## AlBN₂ in Cm, (010) facet, slab thickness = 6.7 Å
PBE results
conduction band minimum below the vacuum level: 3.05 eV

## titanium orthosilicate in Cmmm, (100) facet, slab thickness = 15.6 Å
HSE06 results
IP: 8.63 eV

## Cs₂Se₃ in Cmc2₁
HSE06 results
calculated VBM–CBM gap: 1.67 eV

## AlGaO₃ in R32, neutral oxygen vacancy (site 2 of 2), 40-atom supercell, referenced to the pure elements
r2SCAN results
E_f: 5.42 eV

## SnGe₃Si₂N₈ in Pm, aluminum substituting for germanium (site 1 of 3), 16.7% Al doping
HSE06 results
calculated energy gap between occupied and unoccupied states: 0.000 eV
highest spin moment of any atom: 0.275 μB

## BiIn₂Ni₆Sb in P2, neutral indium vacancy (site 2 of 2), 30-site supercell
PBEsol results
mean density of states in a window of roughly ±0.4 eV centred on EF: 0.698 states/eV per atom

## rutile tin(IV) oxide in P4₂/mnm
HSE06@PBE results
calculated smallest direct gap: 2.475 eV
expt.: band gap 3.7 eV (n-type)

## TiZrHfN₃ in Imm2, neutral nitrogen vacancy (site 1 of 3), 30-site supercell
r2SCAN results
mean density of states in a window of roughly ±0.4 eV centred on EF: 0.409 states/eV per atom

## TiZrHf₂O₈ in C222
PBEsol+U results
mean atomic volume: 13.4 Å^3/atom

## WNbSe₄ in C2/m, ultrathin sheet, N = 2 layers
PBE+D3(BJ) results
cleaving energy: 0.64 J m⁻²

## 1T-PtSe2 in P-3m1, sheet, 1 layer
LDA results
IP: 5.83 eV

## ε-dititanium nitride, (001) facet, slab thickness = 6.0 Å
PBEsol results
mean density of states in a window of roughly ±0.2 eV centred on EF: 1.062 states/eV per atom

## Al₈Cu₃Pt in C222, neutral aluminum-on-copper antisite (site 2 of 3), 36-site supercell
PBEsol results
average outward displacement of the defect's nearest neighbors: 0.072 Å
largest atomic shift in the host crystal: 0.108 Å

## In₂YN₃ in P-3m1
PET-MAD-S 1.6 (machine-learned potential) results
mean atomic volume: 13.2 Å^3/atom

## Sr-åkermanite (Sr2MgSi2O7) in P-421m
r2SCAN results
mean atomic volume: 13.8 Å^3/atom
expt.: volume 13.81 Å³/atom (293 K, diffraction)

## tripotassium phosphide in P6₃/mmc, (0001) facet, slab thickness = 20.3 Å
PBE results
surface energy: 0.21 J m⁻²